[PBE+U] Pb3CoTa2O9 (Cmm2): largest local magnetic moment (spin contribution) = 2.680 μ_B
[rev-vdW-DF2] Al3GaN4 (Pm): theoretical min. direct gap = 3.422 eV [experiment: Al0.75Ga0.25N (alloy, wurtzite, P63mc): band gap 5.25 eV (film, 300 K, deep-UV photoluminescence)]
[PBE] CoFe (C2/m), +4.5% uniaxial strain along [010]: total magnetic moment per atom = 2.19 μB/atom [experiment: unstrained CoFe (ordered CsCl type, Pm-3m): saturation moment per atom 2.5 μB (298 K, atomically ordered, approximate value)]
[AM05] Zr2P2ClBr, 2D sheet, under an in-plane biaxial strain of +2% (remark: doubtful): ionisation energy = 4.26 eV
[revPBE] rhombohedral double perovskite Ba2LaIrO6, +2.4% equibiaxial strain in (0001), other strain components zero: electronic density of states near the Fermi level (within about 0.2 eV) = 0.388 states/eV per atom, spin polarisation of the electronic states near the Fermi level = -93.65 %, largest local magnetic moment (spin contribution) = 1.151 μ_B
[vdW-DF-cx] Mg5Zn3SSe7 (R3m): volume = 25.3 Å³/atom
[r2SCAN+rVV10] TaNbSe2S2I4, sheet: ionisation energy = 5.30 eV
[PBE+D3(BJ)] In4Se3S (P3m1), -2% biaxial strain in the (0001) plane: strain along the (0001) plane normal = 1.510 %
[PBEsol] Ga2AlInAs3Sb (Pmm2), -4.5% equibiaxial strain in (010), other strain components zero: ⟨dNN⟩ = 2.440 Å, d_min(Al–first shell) = 2.395 Å, longest center-to-vertex distance in the Al coordination polyhedron = 2.403 Å
[LDA] Sr2MnCoO6 (P4/mmm), under biaxial strain of -2.4% in the (100) plane: volume = 10.2 Å³/atom
[PBEsol] NaSn2As2 (R-3m), at 3 GPa: volume = 23.8 Å³/atom [experiment: NaSn2As2 (R-3m) at ambient pressure: volume 25.55 Å³/atom (diffraction)]
[PBEsol] InAl6P5As2 (Imm2): cell length a = 3.948 Å, b-axis length = 3.955 Å, length of lattice vector c = 39.07 Å, density = 3.165 g/cm3, ⟨dNN⟩ = 2.401 Å
[PBEsol] Sc2GaAlO6 (R3), under biaxial strain of -3% in the (0001) plane: theoretical bandgap energy = 4.36 eV
[r2SCAN] TiWO5 (C2) (remark: doubtful): directionally averaged hole effective mass (harmonic mean) = 3.157 m_e
[PBE] EuSrSeTe (R3m), [0001] axis strained uniaxially by -3%: theoretical bandgap energy = 0.00 eV
[MACE-MPA-0 (machine-learned potential)] tetragonal La2CoO4 (I4/mmm): Hill shear modulus = 55.75 GPa, Hill-averaged Young's modulus = 146.7 GPa, single-crystal elastic constant C11 = 201.2 GPa, single-crystal elastic constant C12 = 68.06 GPa, single-crystal elastic constant C13 = 106.5 GPa, single-crystal elastic constant C33 = 248.2 GPa